Na3VS3Se [R3m] by MACE-MPA-0 (machine-learned potential) => volume per atom 40.7 A^3/atom
elpasolite K<sub>2</sub>LiAlH<sub>6</sub> by r2SCAN+D3(BJ)-ATM => volume per atom 11.5 A^3/atom
Na<sub>3</sub>HF<sub>2</sub> [Immm], +1.6% uniaxial strain along [001] by DFT (LDA) => volume per atom 12.0 A^3/atom
AgAlTe2 [Pmn21] by rev-vdW-DF2 => volume per atom 31.8 A^3/atom; vs expt.: AgAlTe2 (I-42d): volume 29.31 Å³/atom (diffraction)
HfRh<sub>3</sub> [R-3m] by optPBE-vdW => volume per atom 15.4 A^3/atom; vs expt.: HfRh3 (Pm-3m): volume 14.96 Å³/atom (diffraction)
ordered Ga<sub>2</sub>Si<sub>0.5</sub>Ge<sub>0.5</sub>Te [I-4] by r2SCAN-L => volume per atom 26.2 A^3/atom
Sc<sub>3</sub>SiSe<sub>2</sub> [Immm] by HISS => volume per atom 20.3 A^3/atom
Rb<sub>4</sub>AuBr<sub>3</sub> [Cmmm] by DFT-PBEsol => volume per atom 40.3 A^3/atom
TiMoSe<sub>3</sub>Te [P3m1] by r2SCAN+rVV10 => volume per atom 22.6 A^3/atom
ZrMo<sub>2</sub>N [P4/nmm] by MS-B86bl => volume per atom 14.0 A^3/atom
Ce2O2S [P-3m1] by LDA+U => volume per atom 18.3 A^3/atom
AsAt<sub>3</sub> [R-3] by DFT (LDA) => volume per atom 37.8 A^3/atom